Calculated properties

When K2O (Fm-3m) is measured, the volume is 22.22 Å³/atom (diffraction).
Q: What does PBE give for antifluorite potassium oxide in Fm-3m?
A: The volume is 22.7 Å³/atom.

Q: What does PET-OMAD-S+D3(BJ) (machine-learned potential) give for orthorhombic BAl2P3 in Imm2?
A: The volume is 16.7 Å³/atom.

In the lab, AlH3 (Pnnm) at ambient pressure shows a volume of 9.52 Å³/atom (293 K, diffraction).
Task: estimate the PET-OMAD-S (machine-learned potential) result for AlH3 in R-3c (at 20 GPa).
Answer: volume 6.0 Å³/atom

Task: estimate the LDA result for IrCuAl in F-43m.
Answer: volume 14.5 Å³/atom